Calculated properties

tetragonal Ga2Co4WZr (P4/mmm), double counting: fixed, kelvin: 600 by PBEsol+DMFT at 600 K with a fixed double counting, paramagnetic => DMFT spectral gap in the paramagnetic state 0.0 eV, mass enhancement m*/m from DFT+DMFT 1.9, linear specific-heat coefficient γ (DMFT, per f.u.) 51.9 mJ/(mol K²), largest long-lived local moment along one axis in paramagnetic DMFT 0.5 Bohr magnetons, highest DMFT-calculated instantaneous local moment along the quantization axis 1.47 Bohr magnetons
cubic BeNi2V (Fm-3m), no spin by r2SCAN meta-GGA => mass per unit volume 6.99 g/cm3, cohesive energy 4.66 eV/atom, N(E_F) 1.17 per eV per atom
tetragonal Ti2Lu2O5Se2 (I4/mmm) by HSE06 hybrid DFT => magnetic moment 0.00 μB per atom
SnS (P213) by r2SCAN meta-GGA => mass per unit volume 4.53 g/cm3, cohesive energy 3.56 eV/atom; vs experiment: SnS (Pnma): density = 5.08 g/cm³ (288 to 298 K), cohesive energy = 682 kJ/mol (heats of formation)
LiLuOF2 (P21/m) by r2SCAN meta-GGA => atomic volume 11.8 Å^3/atom
triclinic Fe4O3H3Br5 (P1), element: Fe by PBEsol+U+V (U and V by linear response) => PBEsol+U+V band gap 2.66 eV
tetragonal MnTh3Sb4N2 (P4mm) by r2SCAN meta-GGA => mass per unit volume 8.53 g/cm3, ΔE vs. competing phases 65 meV atom⁻¹, cohesive energy 5.24 eV/atom, N(E_F) 0.21 per eV per atom
Nb2Ni3CdSn3 (I-4m2) by r2SCAN meta-GGA => mass per unit volume 8.39 g/cm3, ΔE vs. competing phases 25 meV atom⁻¹, cohesive energy 4.41 eV/atom, N(E_F) 0.13 per eV per atom
Li3Zn2SbO6 (C2/m) by HSE06 hybrid DFT => calculated minimum direct energy gap 4.71 eV
cubic thallium tungstate (Fd-3m) by r2SCAN meta-GGA => calculated minimum direct energy gap 2.18 eV
orthorhombic NiNa4OF4 (Pmmn) by r2SCAN+U => magnetic moment 0.00 μB per atom
monoclinic magnesium perchlorate (C2/m) by r2SCAN meta-GGA => calculated E_gap 6.48 eV
monoclinic mercuric sulfate (C2/c) by r2SCANh => calculated E_gap 3.26 eV; vs experiment: HgSO4 (Pmn21): band gap = 4.13 eV (298 K, UV-Vis-NIR transmittance)
hexagonal Mo3BaS3 (P6_3/m) by HSE06 hybrid DFT => calculated E_gap 0.00 eV
triclinic K2SbAs3Te2 (P-1) by r2SCAN+rVV10 => atomic volume 32.6 Å^3/atom
cubic TiCsO2 (Fd-3m) by r2SCAN meta-GGA => ΔH_f -2.48 eV/atom
tetragonal PdK2I5 (P4/mcc) by HSE06 hybrid DFT => calculated E_gap 0.00 eV
orthorhombic Co2O5P (Imma) by r2SCAN+U => ΔH_f -1.81 eV/atom
rhombohedral NbSeI (R3m) by r2SCAN+D4 => atomic volume 26.8 Å^3/atom; vs experiment: NbSeI (F-43m): volume = 26.11 Å³/atom (diffraction)
tetradymite-type Sb2Te2Se (R-3m) by rev-vdW-DF2 => mass per unit volume 6.21 g/cm3, ΔE vs. competing phases -16 meV atom⁻¹, N(E_F) 0.00 per eV per atom
monoclinic RuSi4P4 (C2) by r2SCAN meta-GGA => mass per unit volume 3.70 g/cm3, ΔE vs. competing phases 85 meV atom⁻¹, cohesive energy 4.60 eV/atom
Y2ReOs3 (P63/mmc), no spin by GGA-PBE => atomic volume 18.3 Å^3/atom
PbSnAs2 (P3m1) by r2SCAN meta-GGA => atomic volume 30.0 Å^3/atom
PbBe(OH)4 (P21), compare: mixture by LDA against the same mixture => formation energy with respect to competing phases (LDA) 45 meV atom⁻¹